First-principles data

Q: What does HSE12 give for CdSbTe₂Cl (space group C2/m, #12)?
A: The effective mass of electrons is 0.22 m₀.

Task: estimate the DFT-PBEsol result for Ca₂Co₂Cu (space group Immm, #71).
Answer: density of states within about 0.2 eV of the Fermi energy 0.925 states/eV per atom, degree of spin polarisation around EF -45.04 %, arithmetic mean of the Voigt and Reuss shear moduli 37.28 GPa, Young's modulus (Voigt–Reuss–Hill average) 94.93 GPa, largest atomic spin magnetic moment 1.021 μB and Poisson's ratio (Voigt–Reuss–Hill average) 0.273

Q: What does r2SCAN+rVV10 give for C₁₈H₁₉Br₂FeN₆O₃S₂ (space group Cc, #9) (remark: doubtful: the run may have ended in a false, metastable or unconverged electronic or spin state)?
A: The compression modulus is 13 GPa.

Q: What does rVV10 give for GeF4 (space group C2/c) (remark: doubtful)?
A: The direction-averaged hole mass mh (harmonic mean) is 8.375 m₀.

Q: What does GW (G0W0 from HSE06) give for NaGaCl₃Br (space group Cm, #8) (-3.6% uniaxial strain along [010], other dimensions held)?
A: The computed electronic band gap is 7.21 eV.

Q: What does DFT-r2SCAN give for WCo₆ (space group I4/mmm, #139)?
A: The degree of spin polarisation around EF is -44.63 % and the largest atomic spin magnetic moment is 1.942 μB.

Task: estimate the MACE-MPA-0 (machine-learned potential) result for BaFe₂Si (space group P6₃/mmc, #194) (remark: without LO-TO splitting).
Answer: highest phonon wavenumber at q = 0 (without LO–TO splitting) 335 cm-1

Q: What does optPBE-vdW give for Pd₅In (space group Cmmm, #65)?
A: The computed electronic band gap is 0.00 eV.

Task: estimate the DFT (LDA) result for C₅H₈N₄O₄ (space group Cc, #9) (at 4 GPa).
Answer: effective mass of electrons 3.42 m₀

Q: What does GW (G0W0 from r2SCAN) give for LiC₂S₂ (space group C2/m, #12)?
A: The computed min. direct gap is 2.481 eV.

Q: What does DFT-HSE06 give for ordered HgBeSe₀.₅Te₁.₅ (space group P3m1, #156)?
A: The computed min. direct gap is 0.448 eV.

Task: estimate the DSH result for Na₂TlPO₄ (space group I4̄2m, #121).
Answer: computed min. direct gap 6.199 eV

Q: What does DFT (LDA) give for BaAg₂CuF₈ (space group I4̄, #82)?
A: The magnetic moment per atom is 0.07 μB per atom.

Task: estimate the r2SCAN+SOC result for CaAg₆Pb₂ (space group P4/mmm, #123).
Answer: atomic volume 22.1 A^3/atom

Q: What does DFT-r2SCAN give for UReB₃ (space group P6₃/mmc, #194) (+0.8% uniaxial strain along [11-20])?
A: The atomic volume is 11.4 A^3/atom.
In experiments on unstrained UReB3 (P63/mmc), the volume is 11.40 Å³/atom (diffraction).

Q: What does MACE-MPA-0 (machine-learned potential) give for Fe₃CoNi₄ (space group C2/m, #12)?
A: The frequency of the lowest Γ-point optical mode (negative values denote imaginary frequencies) is 133.0 cm-1.

Task: estimate the DFT-r2SCAN result for Ti₃Ga (space group I4/mmm, #139) (+3% biaxial strain in the (001) plane, other dimensions held).
Answer: average nearest-neighbour interatomic distance 2.840 Å, shortest Ti–neighbor distance in the first coordination shell 2.840 Å and first-shell Ti bond distance (max.) 2.933 Å

Task: estimate the PET-MAD-S 1.6 (machine-learned potential) result for Ti₃HfNb₂GeSi₂ (space group Amm2, #38) (remark: without LO-TO splitting).
Answer: highest phonon wavenumber at q = 0 (without LO–TO splitting) 399 cm-1

Q: What does DFT-PBEsol give for TiCo (space group Pm3̄m, #221) (+2% biaxial strain in the (110) plane, other dimensions held)?
A: The average nearest-neighbour interatomic distance is 2.563 Å, the shortest Co–neighbor distance in the first coordination shell is 2.563 Å and the first-shell Co bond distance (max.) is 2.597 Å.

Task: estimate the DFT-PBEsol result for Hf₆CoSe₂ (space group P6̄2m, #189) (+2.4% uniaxial strain along [1-100], other dimensions held).
Answer: density of states within about 0.2 eV of the Fermi energy 0.538 states/eV per atom, ΔE vs. the undeformed cell 6.959 meV/atom and longitudinal stress in uniaxial tension (+) or compression (−) 5.047 GPa

Task: estimate the DD-r2SCANH result for LaYSiN₂O₂ (space group P3m1, #156) (on the lattice of LaYCN2O2).
Answer: computed electronic band gap 2.21 eV

Q: What does DFT-HSE06 give for ScCu₅Sb (space group P4/mmm, #123)?
A: The computed electronic band gap is 0.00 eV.

Task: estimate the optB88-vdW result for VHf₂SSe₅ (space group Cm, #8).
Answer: magnetic moment per atom 0.12 μB per atom

Task: estimate the DFT-r2SCAN result for YTiVIr2 (space group I-4m2).
Answer: formation energy per atom -0.79 eV/atom

Task: estimate the DFT-HSE06 result for ordered Rb₀.₅K₀.₅NbO₃ (space group Amm2, #38).
Answer: computed electronic band gap 3.77 eV

Q: What does DFT-PBEsol give for EuCu2Al3 (space group P6/mmm)?
A: The formation energy per atom is -0.40 eV/atom.

Task: estimate the DFT-PBEsol result for Cu₂CdSiSe₄ (space group I4̄2m, #121) (on the lattice of Cu2CdGeSe4).
Answer: median energy of optical transitions 3.422 eV

Task: estimate the PET-OMat-S (machine-learned potential) result for Fe6GaGe (space group P-6m2).
Answer: arithmetic mean of the Voigt and Reuss shear moduli 64.37 GPa, Young's modulus (Voigt–Reuss–Hill average) 164.3 GPa, elastic modulus C11 227.6 GPa, elastic modulus C12 91.85 GPa, elastic modulus C13 54.85 GPa and elastic modulus C33 245.6 GPa

Task: estimate the rev-vdW-DF2 result for ordered Cs₀.₅Na₀.₅Mg₀.₅Cd₀.₅Bi (space group Pmm2, #25).
Answer: density of states within about 0.2 eV of the Fermi energy 0.076 states/eV per atom

Task: estimate the HSE12s+SOC result for Hf2S (space group P63/mmc) (-0.8% uniaxial strain along [1-100]) (remark: doubtful).
Answer: density of states within about 0.2 eV of the Fermi energy 0.377 states/eV per atom

Q: What does MACE-MPA-0 (machine-learned potential) give for Ni₇Pt₂ (space group P6̄2m, #189)?
A: The atomic volume is 12.3 A^3/atom.

Q: What does DFT-r2SCAN give for Mn₂FePtPd₂ (space group P4mm, #99) (+1.5% uniaxial strain along [110]) (remark: not the ground state)?
A: The mean transverse strain ε_trans is -0.495 %.